Simulation summary

r²SCAN+D3 gives MnAl2O4 spinel [Fd-3m] (remark: D3 may have made this false) an elastic constant C33 of 281 GPa, an elastic constant C44 of 105 GPa and an elastic constant C66 of 105 GPa. In experiments on it, the C44 is 124.9 GPa (single crystal, Brillouin scattering). vdW-DF2 predicts that AlB2-type hafnium diboride [P6/mmm, hexagonal] has an elastic constant C33 of 392 GPa, an elastic constant C44 of 225 GPa and an elastic constant C66 of 235 GPa. revTPSS gives diaspore (AlO(OH)) [Pnma] an elastic constant C33 of 250 GPa, an elastic constant C44 of 91.9 GPa and an elastic constant C66 of 122 GPa. vdW-DF3-opt2 gives rock salt sodium chloride an elastic constant C33 of 60.6 GPa, an elastic constant C44 of 12.9 GPa and an elastic constant C66 of 12.9 GPa. Measurements on it find a C44 of 12.7 GPa (295 K) and a C66 of 12.8 GPa (single crystal).